DFT results

Compound, Symmetry, Theory, Remark, Result, observed
cubic lanthanum hexaboride, "Pm-3m, no. 221", DFT-r2SCAN, -, atomic volume 10.2 Å³ per atom, volume = 10.26 Å³/atom (diffraction)
tetragonal Co₂NpGe₂, "I4/mmm, no. 139", DFT-HSE06, "doubtful: the cells may be in different spin or electronic states, so their differences needn't come from the stated change", DOS near E_F (about ±0.2 eV) 0.342 states/eV per atom; spin polarization near the Fermi level 41.41 %; maximum site-projected spin moment 3.324 Bohr magnetons, -